We ran PBE on GaInZnO₄ (R3m) and found that its mean atomic volume is 12 Å³ per atom.
When VO₂(B) (C2/m) (-3% uniaxial strain parallel to [100]) is calculated with MACE-MPA-0 (machine-learned potential), the mean atomic volume is 12 Å³ per atom. Measurements on unstrained VO2 (C2/m) find a volume of 11.42 Å³/atom (diffraction).
We ran PET-OMat-S (machine-learned potential) on KO (P6̄2m) and found that its mean atomic volume is 19 Å³ per atom. When KO (Cmce) is measured, the volume is 19.10 Å³/atom (diffraction).
When ordered In₀.₇₅Ga₀.₂₅Se (Cmmm) is calculated with r²SCAN, the mean atomic volume is 24 Å³ per atom.
When TaNb2B2 (P4/mbm) (+1.5% biaxial strain in the (001) plane) is calculated with PBE, the mean atomic volume is 13 Å³ per atom.
We ran PBEsol on Sr2PdAu3Ge4 (Ibam) (Ibam order with 25% unlike pairs) and found that its mean atomic volume is 21 Å³ per atom.
We ran MACE-MPA-0 (machine-learned potential) on transjordanite (Ni₂P) (-1.2% uniaxial strain parallel to [0001]) and found that its mean atomic volume is 11 Å³ per atom. When unstrained Ni2P (P-62m) is measured, the volume is 11.17 Å³/atom (diffraction).
When Pb4SSe2Te (C2/m) is calculated with PBEsol, the mean atomic volume is 29 Å³ per atom.
We ran PBEsol on ordered Zr₀.₅Ti₀.₅Si (Pmmm) and found that its mean atomic volume is 16 Å³ per atom.
We ran PET-OMAD-S (machine-learned potential) on ordered Ge₀.₂₅Si₀.₇₅O₂ (Pmmm) (at 15 GPa) and found that its mean atomic volume is 8 Å³ per atom.
When ordered Hf₀.₅Zr₀.₅N (P6̄m2) (under biaxial strain of -1% in the (0001) plane) is calculated with PET-OMAD-S (machine-learned potential), the mean atomic volume is 11 Å³ per atom.
When K2S3 (Cmc21) (-1.5% biaxial strain in the (001) plane) is calculated with r2SCAN+D3(BJ)-ATM, the mean atomic volume is 26 Å³ per atom. Experimentally, unstrained K2S3 (Cmc21) has a volume of 27.08 Å³/atom (diffraction).